First-principles data

Compound & Symmetry & Case & Theory & Atomic volume [Å^3/atom] & experiment \\
\hline
Ir2Al2Ge & P-3m1 & - & MACE-MPA-0 (machine-learned potential) & 15.9 & - \\
Zr2PdH2 & I4/mmm & - & LDA & 12.3 & - \\
SrCaMgTeO₆ & Cm, No. 8 & - & SevenNet-0+D3(BJ) (machine-learned potential) & 12.2 & - \\
ZrTi₃Ag₄In₄ & P4̄3m, No. 215 & - & SG4 & 20.8 & - \\
CsNaMg₂SbAs & Imm2, No. 44 & - & PET-MAD-S 1.6 (machine-learned potential) & 31.5 & - \\
YHf2B6 & P6/mmm & - & LDA & 10.2 & - \\
Sc₄CO & P2/m, No. 10 & - & PBEsol & 16.2 & - \\
Ba₂NiGe & R3m, No. 160 & - & PBEsol & 34.3 & - \\
NaIn3As2Te2 & P-4m2 & - & PBEsol & 32.6 & - \\
MgSeO₄ & I4̄, No. 82 & - & SevenNet-0 (machine-learned potential) & 19.6 & - \\
Cu₂ZnGeTe₄ & I4̄2m, No. 121 & under uniaxial strain of -1.5% in the [100] direction & HSE06 & 27.3 & - \\
ordered WGe₀.₅Si₁.₅ & P4/nmm, No. 129 & - & r2SCAN & 13.8 & - \\
ordered MgSe₀.₅Te₀.₅ & R3̄m, No. 166 & under uniaxial strain of +1% in the [11̄00] direction & HSE06 & 23.2 & - \\
NbCuNi6 & Cmmm & -2% biaxial strain in the (001) plane & HSE12 & 11.1 & - \\
Ge4AsP3 & I4mm & - & PBEsol & 18.1 & - \\
ZnO & F4̄3m, No. 216 & - & HISS & 11.7 & ZnO (P63mc): volume = 11.90 Å³/atom (293 K, diffraction) \\
HfZr₄Zn & P4/mmm, No. 123 & - & r2SCAN & 21.6 & - \\
Y₃HfZn₄ & P4/mmm, No. 123 & - & MACE-MPA-0 (machine-learned potential) & 21.5 & - \\
AgCd2InO4 & I-42m & - & SCAN+rVV10 & 16.2 & - \\
Y₆InBiCO & F4̄3m, No. 216 & - & HSE12 & 22.6 & - \\
SrZnO₂ & P3₁21, No. 152 & - & AM05 & 15.2 & SrZnO2 (Pnma): volume = 13.90 Å³/atom (diffraction) \\
Sr3As2 & P-3m1 & - & PBEsol & 31.6 & - \\
Al5N2As3 & R3m & - & PET-MAD-S 1.6 (machine-learned potential) & 17.4 & - \\
ordered ZrIn₀.₅Ga₀.₅ & P4/mmm, No. 123 & - & PBEsol & 19.7 & - \\
Ag₄SiGeS₆ & Cm, No. 8 & - & r2SCAN & 21.7 & - \\
MgInAlO₄ & R3m, No. 160 & - & MACE-MPA-0 (machine-learned potential) & 11.5 & - \\
ordered BeSe₀.₄Te₀.₆ & I4̄m2, No. 119 & at 3 GPa & HSE06 & 19.3 & - \\
ordered PbSe₀.₈Te₀.₂ & C2/m, No. 12 & - & BLYP & 33.3 & - \\
Ta₃Nb₃As₃Sb₂P & C2, No. 5 & - & PET-OMat-S (machine-learned potential) & 18.7 & - \\
Cs₄Na₂Li₂TeSe₃ & Fmm2, No. 42 & at 6 GPa & WC & 26.7 & - \\
VTeCl & C2/m, No. 12 & - & HSE06+D3(BJ) & 20.2 & - \\
SrMg4Sc & F-43m & - & PET-OMat-S (machine-learned potential) & 27.1 & - \\